DFT results

Within r2SCAN+rVV10, monoclinic Zn2OTe (space group Cm, monoclinic) is found to have a V/N of 21 Å^3/atom.
Co2B (space group Pnma) was studied in r²SCAN, where its V/N equals 9 Å^3/atom. When Co2B (I4/mcm) is measured, the volume is 8.85 Å³/atom (diffraction).
Within r²SCAN, LiInGe2 (space group P63/mmc) is found to have a V/N of 22 Å^3/atom.
VSb2Se7 (space group C2/m) was studied in r2SCAN+rVV10, where its V/N equals 24 Å^3/atom.
Within r2SCAN+U+rVV10, NiO (space group P63/mmc) is found to have a V/N of 9 Å^3/atom. Experiment gives NiO (Fm-3m) a volume of 9.08 Å³/atom (diffraction).
monoclinic GeMo2O7 (space group P21/c, monoclinic) was studied in r2SCAN+rVV10, where its V/N equals 11 Å^3/atom.
Within r2SCAN+rVV10, cubic Y2CaTe4 (space group Fd-3m, cubic) is found to have a V/N of 38 Å^3/atom.
triclinic VNb4O12 (space group P1, triclinic) was studied in r2SCAN+U, where its V/N equals 13 Å^3/atom.
hexagonal Sn3In (space group P6/mmm, hexagonal) was studied in r2SCAN+rVV10, where its V/N equals 27 Å^3/atom.
Within r²SCAN, LaMg2GaO5 (space group P-1) is found to have a V/N of 12 Å^3/atom.
monoclinic VRhS4 (space group P21/c, monoclinic) was studied in r2SCAN+rVV10, where its V/N equals 17 Å^3/atom.
triclinic MoBr4Cl (space group P-1, triclinic) was studied in r2SCAN+U+rVV10, where its V/N equals 28 Å^3/atom.
cubic Zr2MgO2N2 (space group F-43m, cubic) was studied in r²SCAN, where its V/N equals 13 Å^3/atom.
monoclinic Ru2AuYO6 (space group Cm, monoclinic) was studied in r²SCAN, where its V/N equals 13 Å^3/atom.
hexagonal Os3PaB (space group P-6m2, hexagonal) was studied in r²SCAN, where its V/N equals 15 Å^3/atom.
rhombohedral Au3RhSb2 (space group R-3m, rhombohedral) was studied in r2SCAN+rVV10, where its V/N equals 20 Å^3/atom.
Within r2SCAN+rVV10, Y2TaPdS6 (space group R-3m) is found to have a V/N of 22 Å^3/atom.
trigonal WSnZnSe5 (space group P3m1, trigonal) was studied in r2SCAN+rVV10, where its V/N equals 23 Å^3/atom.
orthorhombic Cu3WAs4 (space group Cmc21, orthorhombic) was studied in r2SCAN+rVV10, where its V/N equals 16 Å^3/atom.
Within r²SCAN, monoclinic CdAg2SiSeS3 (space group Cm, monoclinic) is found to have a V/N of 23 Å^3/atom.
Within r²SCAN, Pt7Al3O6 (space group P-3m1) is found to have a V/N of 12 Å^3/atom.
Within r²SCAN, monoclinic ZrSc2O5 (space group C2/c, monoclinic) is found to have a V/N of 12 Å^3/atom.
Within r²SCAN, La2ScNiPt2C4 (space group Pmm2) is found to have a V/N of 16 Å^3/atom.
orthorhombic IrBa3O5 (space group Pnma, orthorhombic) was studied in r²SCAN, where its V/N equals 18 Å^3/atom.
Within r2SCAN+U, trigonal Ti2GeO5 (space group P-3, trigonal) is found to have a V/N of 13 Å^3/atom.
monoclinic Bi2GeSe5 (space group P21/c, monoclinic) was studied in r²SCAN, where its V/N equals 31 Å^3/atom.
Ho2(SO4)3 (space group Pbcn) was studied in r2SCAN+rVV10, where its V/N equals 16 Å^3/atom.
Sr2IrO3 (space group Immm) was studied in r²SCAN, where its V/N equals 15 Å^3/atom.
tetragonal NiDySb2 (space group P4/nmm, tetragonal) was studied in r²SCAN, where its V/N equals 22 Å^3/atom.
Within r2SCAN+rVV10, monoclinic TiPb3O5 (space group P21, monoclinic) is found to have a V/N of 17 Å^3/atom.
Within r2SCAN+rVV10, tetragonal SnPb3Rb4 (space group I-4, tetragonal) is found to have a V/N of 42 Å^3/atom.
MnPdGa (space group P63/mmc) was studied in r²SCAN, where its V/N equals 15 Å^3/atom.